Simulation summary

Mo₂PSi (space group Pmn2₁, No. 31); LDA (remark: doubtful: it includes the strain energy of another functional's geometry); formation energy -0.50 eV per atom
ordered CoGa₀.₅Al₀.₅ (space group Fm3̄m, No. 225); r2SCAN; λe-ph 0.075; mean free path le of conduction electrons at 300 K 52.75 nm
MgPd₂Sc₃ (space group P4/mmm, No. 123); HSE06; elastic modulus C33 92.87 GPa; elastic modulus C44 47.42 GPa; Hill-averaged Poisson ratio 0.273; polycrystalline longitudinal sound velocity 5.091 km s⁻¹; polycrystalline transverse sound velocity 2.844 km s⁻¹; Debye temperature ΘD from the average sound velocity 349.3 K
MgS₂ (space group Pa3̄, No. 205), +1% biaxial strain parallel to (001); r2SCAN; calculated band gap Eg 2.80 eV
Al₃Au₄Sn (space group Im3̄m, No. 229); PBEsol; calculated band gap Eg 0.00 eV
Al₂CrNSc (space group P4/mmm, No. 123); PBEsol; formation energy -0.13 eV per atom
ordered Ta₀.₅Nb₀.₅As₂ (space group Cm, No. 8), uniaxial [001] strain of -1.5%; HSE06; calculated band gap Eg 0.00 eV
rhombohedral dibismuth tritelluride (space group R3̄m, No. 166); GFN1-xTB (tight binding); lowest zone-center optical phonon frequency (negative if imaginary) 46.10 1/cm
FeO₆Sr₂Zr (space group Fm3̄m, No. 225); r2SCAN; calculated band gap Eg 0.00 eV
Mo2IrSi3 (space group P4/mmm); HSE06; lowest zone-center optical phonon frequency (negative if imaginary) 36.17 1/cm
IrNi₃Rh₅ (space group P31m, No. 157); r²SCAN+rVV10; electronic density of states near the Fermi level (within about 0.2 eV) 1.241 states/eV per atom; DOS spin polarization near EF -8.78 %; largest single-site spin moment (m_max) 0.807 μ_B
ordered LuW₀.₅Mo₀.₅ (space group P4mm, No. 99); PET-OMat-S (machine-learned potential) (remark: without LO-TO splitting); highest optical phonon frequency at Γ 224 1/cm
BiCl₆CsPb (space group P312, No. 149); PBEsol; compression modulus 11 GPa
zinc carbodiimide (space group R3̄m, No. 166); PBEsol; VRH shear modulus G 32.37 GPa; Hill-averaged Young's modulus 89.31 GPa; elastic modulus C11 157.7 GPa; elastic modulus C12 70.81 GPa; elastic modulus C13 86.79 GPa; elastic modulus C33 414.6 GPa
LiFeF4 (space group Cmmm), +0.8% uniaxial strain along [100]; PBEsol+DMFT; highest long-lived on-site d-electron moment in the paramagnetic (PM) phase 4.809 μ_B; maximum instantaneous local moment of a d shell 4.826 μ_B
Nb2W5 (space group R-3m); HSE12s (remark: doubtful: differences from other cells or methods may come from unequal k-meshes, smearings or other settings); lowest zone-center optical phonon frequency (negative if imaginary) 146.7 1/cm
MgRuGa (space group Pmmm); HISS; lowest zone-center optical phonon frequency (negative if imaginary) 156.4 1/cm
Fr2PdH6 (space group Fm-3m); r2SCAN; calculated band gap Eg 3.76 eV
MoCu2Ag (space group P4/mmm); MACE-MPA-0 (machine-learned potential); formation energy 0.21 eV per atom
ZrNiCu4 (space group F-43m), on the lattice of ZrAuCu4; TPSS; electronic density of states near the Fermi level (within about 0.2 eV) 0.452 states/eV per atom
ordered KCuSe₀.₅S₀.₅ (space group C2/m, No. 12); vdW-DF-cx (remark: doubtful: it includes the strain energy of another functional's geometry); formation energy referenced to the P63/mmc phases of KCuSe and KCuS 1.833 meV/atom
ordered Cs₁.₅K₀.₅AgAs (space group Pm, No. 6); HSE06; formation energy -0.41 eV per atom
Ga₆SSe₅ (space group P3m1, No. 156), uniaxial ε_[11̄00] = +2.4%, ε⊥ = 0; r²SCAN+D3(BJ) (remark: without LO-TO splitting); highest optical phonon frequency at Γ 323 1/cm
stannite CZSiS (space group I4̄2m, No. 121); vdW-DF2; compression modulus 63 GPa
InSn (space group Pm3̄m, No. 221); r2SCAN; cell length a 3.783 Å; ρ_calc 7.161 g/cm3; mean distance to the closest neighbouring atom 3.276 Å
palladium(IV) oxide (space group P3̄m1, No. 164); r²SCAN+rVV10; mh* (harmonic average over directions) 3.211 m₀
AuRuSn₄ (space group P4/mmm, No. 123); PET-OMat-S (machine-learned potential); mean atomic volume 23.7 Å³ per atom
AlB2-type VB2 (space group P6/mmm); mBEEF; mean atomic volume 7.7 Å³ per atom; vs experiment: volume = 7.93 Å³/atom (295 K, diffraction)
GaSbSi (space group P3̄m1, No. 164); r2SCAN (remark: without LO-TO splitting); highest optical phonon frequency at Γ 415 1/cm
ordered Ba₀.₅Ca₀.₅CuZn (space group P3̄m1, No. 164); r2SCAN; lowest zone-center optical phonon frequency (negative if imaginary) 57.14 1/cm
Cu₂GeSTe₃Zn (space group Cm, No. 8), uniaxial [010] strain of +1.2%; sX-LDA; calculated Eg^dir 0.482 eV
AlB₂Ga₂P₅ (space group R3m, No. 160); PBEsol; mean atomic volume 16.6 Å³ per atom